Computed values

Experiment gives unstrained Si3N4 (Fd-3m) a band gap of 4.85 eV (powder, soft X-ray emission and absorption). DFT (PBEsol) predicts that β-Si3N4 in P63/m (-0.5% biaxial strain in the (0001) plane) has a computed minimum direct energy gap of 4.337 eV. HSE06@PBE predicts that gallium orthoniobate in #26 has a computed minimum direct energy gap of 4.364 eV. r2SCAN meta-GGA predicts that rorisite (CaFCl) in P4/nmm has a computed minimum direct energy gap of 6.308 eV. HSE06@PBE gives strontium zirconium oxide in #74 a computed minimum direct energy gap of 5.574 eV. In the lab, unstrained TiO2 (anatase, I41/amd) shows a smallest direct gap of 3.98 eV (experiment quoted from earlier work). GFN1-xTB (tight binding) gives TiO2 in P3221 (+2.4% biaxial strain in the (0001) plane, other dimensions held) a computed minimum direct energy gap of 3.087 eV. PBE+SOC predicts that CdMgTe2 in #156 has a computed minimum direct energy gap of 1.266 eV. HSE06 hybrid DFT predicts that CuBiRb2Cl6 in #225 has a computed minimum direct energy gap of 3.200 eV. HSE06 hybrid DFT predicts that TiSnPb2O6 in #25 (with the lattice vectors of Ba2SnTiO6) has a computed minimum direct energy gap of 3.060 eV. HSE06 hybrid DFT gives V2NbTaO10 in #6 (+1.2% equibiaxial strain in (100)) a computed minimum direct energy gap of 3.228 eV. HSE06@PBE gives lithium tellurite in #9 a computed minimum direct energy gap of 4.210 eV. When Mg0.25Zn0.75O (alloy, wurtzite, P63mc) is measured, the band gap is 3.8 eV (film, 300 K, optical absorption). HSE06@PBE gives Zn3MgO4 in #156 (+1% equibiaxial strain in (0001)) a computed minimum direct energy gap of 2.868 eV. As measured, unstrained WO3 (P21/c) has a smallest direct gap of 3.5 eV (direct optical gap, photoelectrochemical). PBE0@PBE predicts that WO3 in Pm-3m (+2% biaxial strain in the (001) plane) has a computed minimum direct energy gap of 3.663 eV. RPBE+D3+SOC predicts that an atomically thin sheet of gallium monoselenide has a computed minimum direct energy gap of 2.320 eV. GW (G0W0 from PBE) gives NiTiSi in #216 (under uniaxial strain of -0.8% in the [111] direction) a computed minimum direct energy gap of 2.015 eV. r2SCAN meta-GGA gives Al2Sc3N5 in #12 a computed minimum direct energy gap of 1.833 eV. Experimentally, unstrained NaNO2 (Imm2) has an optical gap of 3.22 eV (77 K, optical absorption onset). GLLB-SC gives ferroelectric sodium nitrite (under uniaxial strain of +0.8% in the [001] direction) a computed minimum direct energy gap of 4.673 eV.